Simulation summary

15R-SiC (space group R3m), external pressure of 20 GPa; DFT (PBEsol); cell volume per atom 10 A^3/atom [experiment: SiC (P3m1) at ambient pressure: volume = 10.33 Å³/atom (diffraction)]
NaLi2P (space group R3m); MACE-MPA-0 (machine-learned potential); cell volume per atom 20 A^3/atom
ordered Sn₀.₂Ge₀.₄Si₀.₄ (space group R3m); DFT (PBEsol); cell volume per atom 24 A^3/atom
Ca₂Sn₃Al (space group P1); PET-OMat-S (machine-learned potential); cell volume per atom 27 A^3/atom
Rb₂VCl₃F (space group Immm), uniaxial strain ∥ [001]: +2.4%; CHGNet 0.3.0 (machine-learned potential) (remark: not the ground state); cell volume per atom 28 A^3/atom
LaYCN₂O₂ (space group P3m1); DFT-LDA; cell volume per atom 15 A^3/atom
Na3Ag3Sb2 (space group R-3m); DFT (PBEsol); cell volume per atom 25 A^3/atom
SrZnO₂ (space group P3₁21); r2SCAN meta-GGA; cell volume per atom 15 A^3/atom [experiment: SrZnO2 (Pnma): volume = 13.90 Å³/atom (diffraction)]